At the PBE level, YSc2In2N5 (Imm2) (+0.5% uniaxial strain along [100]) shows a volume of 12.9 Å³ per atom. According to PBEsol, MgV2O4 (I41/amd) (-0.5% biaxial strain in the (001) plane) (remark: doubtful: differences from other cells or methods may come from unequal k-meshes, smearings or other settings) has a largest spin moment on one atom of 1.265 μB. Experiment gives unstrained MgV2O4 (I41/amd) an ordered moment of 0.7 μB (for V, neutron diffraction).